[DFT (r2SCAN)] Ag-Cu-Sn compound AgCu2Sn [R-3m], at a pressure of 4.5 GPa: lattice parameter a = 4.420 Å, c = 21.60 Å, crystallographic density Dx = 9.645 g/cm3, average distance from each atom to its closest neighbor = 2.638 Å
[PBE+U] Eu-Os-Ga compound EuOs2Ga10 [Cmcm]: lattice parameter a = 9.510 Å, cell parameter along the b axis = 10.13 Å, c = 9.359 Å
[PBE+U] ZnMnNiO4 [P4322]: lattice parameter a = 6.058 Å, c = 8.192 Å
[DFT (PBEsol)] FeSeS [Pmn21]: lattice parameter a = 3.454 Å, cell parameter along the b axis = 4.565 Å, c = 5.529 Å, crystallographic density Dx = 6.357 g/cm3, average distance from each atom to its closest neighbor = 2.251 Å, shortest center-to-vertex distance in the S coordination polyhedron = 2.219 Å
[PBE+D3(BJ)] Br8SbV [P2], -3% biaxial strain parallel to (010): lattice parameter a = 6.230 Å, cell parameter along the b axis = 7.851 Å, c = 6.366 Å, crystallographic density Dx = 4.567 g/cm3, average distance from each atom to its closest neighbor = 2.476 Å, shortest center-to-vertex distance in the V coordination polyhedron = 2.318 Å
[rev-vdW-DF2] CGe2Pb [P3m1], at a pressure of 1.5 GPa: lattice parameter a = 3.232 Å, c = 8.493 Å, crystallographic density Dx = 7.877 g/cm3, average distance from each atom to its closest neighbor = 2.236 Å, shortest center-to-vertex distance in the C coordination polyhedron = 1.953 Å, first-shell C bond distance (max.) = 1.953 Å
[DFT (PBEsol)] BaO2STi [P4/mmm]: lattice parameter a = 4.085 Å, c = 4.761 Å, crystallographic density Dx = 5.211 g/cm3, average distance from each atom to its closest neighbor = 2.279 Å, shortest center-to-vertex distance in the O coordination polyhedron = 2.042 Å, first-shell O bond distance (max.) = 2.042 Å
[PBE+U] platinum vanadium oxide (Pt2V2O7) [Fd-3m]: lattice parameter a = 9.782 Å
[DFT (r2SCAN)] CHf3N2 [P21/m]: lattice parameter a = 5.584 Å, cell parameter along the b axis = 3.221 Å, c = 7.881 Å, crystallographic density Dx = 13.48 g/cm3, average distance from each atom to its closest neighbor = 2.253 Å, ∠(a, c) of the conventional cell = 90.03 deg
[PBE+D3(BJ)] niobium tungsten molybdenum selenide (NbW2MoSe8) [P-6m2]: lattice parameter a = 3.314 Å, c = 25.38 Å, crystallographic density Dx = 8.174 g/cm3, average distance from each atom to its closest neighbor = 2.548 Å, shortest center-to-vertex distance in the Se coordination polyhedron = 2.535 Å, first-shell Se bond distance (max.) = 2.574 Å
[r2SCAN+D3(BJ)] Pt4S3Se5 [P3m1], +2.4% biaxial strain in the (0001) plane: lattice parameter a = 3.745 Å, c = 19.78 Å, crystallographic density Dx = 8.789 g/cm3, average distance from each atom to its closest neighbor = 2.484 Å, shortest center-to-vertex distance in the Se coordination polyhedron = 2.504 Å, first-shell Se bond distance (max.) = 2.517 Å
[DFT (PBEsol)] indium gallium aluminum nitride (In2Ga5AlN8) [Cm], +3% biaxial strain parallel to (100): lattice parameter a = 21.65 Å, cell parameter along the b axis = 3.348 Å, c = 5.824 Å, crystallographic density Dx = 5.854 g/cm3, average distance from each atom to its closest neighbor = 1.969 Å, shortest center-to-vertex distance in the N coordination polyhedron = 1.906 Å
[DFT (PBEsol)] Hg2Mg3S4Se [R3m], +1% biaxial strain parallel to (0001): lattice parameter a = 4.157 Å, c = 49.35 Å, crystallographic density Dx = 4.595 g/cm3, average distance from each atom to its closest neighbor = 2.500 Å, shortest center-to-vertex distance in the Hg coordination polyhedron = 2.541 Å, first-shell Hg bond distance (max.) = 2.611 Å
[DFT (PBE)] titanium tungsten nitride (TiWN2) [R-3m], at a pressure of 3 GPa: lattice parameter a = 2.998 Å, c = 15.14 Å, crystallographic density Dx = 10.98 g/cm3, average distance from each atom to its closest neighbor = 2.125 Å, shortest center-to-vertex distance in the N coordination polyhedron = 2.108 Å, first-shell N bond distance (max.) = 2.177 Å
[PBE+D3(BJ)] SeTe3W2 [P-3m1]: lattice parameter a = 3.435 Å, c = 26.95 Å, crystallographic density Dx = 10.00 g/cm3, average distance from each atom to its closest neighbor = 2.660 Å, shortest center-to-vertex distance in the Te coordination polyhedron = 2.710 Å, first-shell Te bond distance (max.) = 2.717 Å
[PBE+U] sodium zinc chromium oxide (Na2ZnCr2O6) [Fdd2]: lattice parameter a = 7.453 Å, cell parameter along the b axis = 22.15 Å, c = 7.914 Å
[DFT (PBEsol)] Li-Cd-Pb compound Li2CdPb [Fm-3m]: lattice parameter a = 6.736 Å, crystallographic density Dx = 7.249 g/cm3, average distance from each atom to its closest neighbor = 2.917 Å [measured: a = 6.69 Å (diffraction)]
[PBE+D3(BJ)] hafnium tin selenide (HfSn3Se8) [P-3m1], -1.2% biaxial strain parallel to (0001): lattice parameter a = 7.545 Å, c = 6.104 Å, crystallographic density Dx = 6.435 g/cm3, average distance from each atom to its closest neighbor = 2.690 Å, shortest center-to-vertex distance in the Sn coordination polyhedron = 2.701 Å, first-shell Sn bond distance (max.) = 2.732 Å
[DFT (PBEsol)] lithium copper niobium oxide (Li3Cu4NbO8) [C2/m], +1.2% uniaxial strain parallel to [001]: lattice parameter a = 10.84 Å, cell parameter along the b axis = 5.642 Å, c = 5.899 Å, crystallographic density Dx = 5.361 g/cm3, average distance from each atom to its closest neighbor = 1.987 Å, shortest center-to-vertex distance in the O coordination polyhedron = 1.948 Å
[DFT (PBE)] HgSTeZn [R3m], at a pressure of 4 GPa: lattice parameter a = 4.204 Å, c = 20.45 Å, crystallographic density Dx = 6.774 g/cm3, average distance from each atom to its closest neighbor = 2.438 Å, shortest center-to-vertex distance in the Te coordination polyhedron = 2.589 Å, first-shell Te bond distance (max.) = 2.768 Å
[DFT (PBEsol)] AlGaPSb [R3m]: lattice parameter a = 4.087 Å, c = 20.13 Å, crystallographic density Dx = 4.266 g/cm3, average distance from each atom to its closest neighbor = 2.437 Å, shortest center-to-vertex distance in the P coordination polyhedron = 2.363 Å, first-shell P bond distance (max.) = 2.454 Å
[DFT (LDA)] In3P2As [P3m1], +0.75% biaxial strain in the (0001) plane: lattice parameter a = 4.197 Å, c = 10.16 Å, crystallographic density Dx = 5.157 g/cm3, average distance from each atom to its closest neighbor = 2.541 Å, shortest center-to-vertex distance in the As coordination polyhedron = 2.587 Å, first-shell As bond distance (max.) = 2.604 Å
[PBE+U] barium cobalt chromium oxide (BaCo2Cr2O8) [R-3]: lattice parameter a = 4.891 Å, c = 24.08 Å
[DFT (PBEsol)] S3SeW2, 2D form, +0.5% in-plane uniaxial strain perpendicular to the shortest lattice vector: lattice parameter a = 3.173 Å, cell parameter along the b axis = 5.523 Å, average distance from each atom to its closest neighbor = 2.419 Å, vertical height h between the lowest and highest atoms = 3.285 Å, shortest center-to-vertex distance in the S coordination polyhedron = 2.396 Å, first-shell S bond distance (max.) = 2.406 Å
[DFT (PBEsol)] LiPS4Zn [I-4], -4.5% biaxial strain parallel to (001): lattice parameter a = 5.466 Å, c = 9.406 Å, crystallographic density Dx = 2.737 g/cm3, average distance from each atom to its closest neighbor = 2.133 Å, shortest center-to-vertex distance in the P coordination polyhedron = 2.050 Å, first-shell P bond distance (max.) = 2.050 Å [measured: unstrained LiPS4Zn (I-4): a = 5.738, c = 8.914 Å (diffraction)]
[DFT (PBEsol)] potassium lanthanum ruthenium oxide (KLaRu2O6) [Amm2], +1.2% biaxial strain parallel to (001): lattice parameter a = 7.442 Å, cell parameter along the b axis = 3.256 Å, c = 10.02 Å, crystallographic density Dx = 6.514 g/cm3, average distance from each atom to its closest neighbor = 2.084 Å, shortest center-to-vertex distance in the Ru coordination polyhedron = 1.860 Å
[DFT (PBE)] AlB2P3 [P3m1], +0.5% uniaxial strain along [0001]: lattice parameter a = 3.412 Å, c = 8.688 Å, crystallographic density Dx = 2.684 g/cm3, average distance from each atom to its closest neighbor = 2.038 Å, shortest center-to-vertex distance in the Al coordination polyhedron = 2.244 Å, first-shell Al bond distance (max.) = 2.399 Å
[DFT (r2SCAN)] tungsten molybdenum carbide (WMo3C4) [Pmm2], +0.8% biaxial strain parallel to (001): lattice parameter a = 2.847 Å, cell parameter along the b axis = 5.881 Å, c = 5.025 Å, crystallographic density Dx = 10.26 g/cm3, average distance from each atom to its closest neighbor = 2.201 Å, shortest center-to-vertex distance in the C coordination polyhedron = 2.195 Å
[PBE+U] potassium chromium oxide (K6Cr2O7) [P21/c]: lattice parameter a = 6.626 Å, cell parameter along the b axis = 9.224 Å, c = 11.34 Å, ∠(a, c) of the conventional cell = 123.7 deg
[DFT (PBEsol)] Ti2InC [P63/mmc], at 6 GPa: lattice parameter a = 3.070 Å, c = 13.82 Å, crystallographic density Dx = 6.552 g/cm3, average distance from each atom to its closest neighbor = 2.302 Å, shortest center-to-vertex distance in the Ti coordination polyhedron = 2.088 Å, first-shell Ti bond distance (max.) = 2.088 Å [measured: Ti2InC (211 MAX phase, hexagonal, P63/mmc) at ambient pressure: a = 3.133, c = 14.1 Å (powder, 300 K, synchrotron XRD); Ti2InC (P63/mmc) at ambient pressure: density 6.19 g/cm³ (X-ray diffraction)]
[DFT (PBEsol)] titanium tantalum vanadium oxide (Ti2TaVO8) [Pmm2]: lattice parameter a = 3.884 Å, cell parameter along the b axis = 6.114 Å, c = 8.651 Å, crystallographic density Dx = 3.683 g/cm3, average distance from each atom to its closest neighbor = 1.859 Å, shortest center-to-vertex distance in the Ti coordination polyhedron = 1.811 Å
[DFT (PBE)] GeO6Si2 [C222], -1.6% uniaxial strain parallel to [100]: lattice parameter a = 5.085 Å, cell parameter along the b axis = 9.127 Å, c = 5.748 Å, crystallographic density Dx = 2.799 g/cm3, average distance from each atom to its closest neighbor = 1.635 Å, shortest center-to-vertex distance in the Si coordination polyhedron = 1.617 Å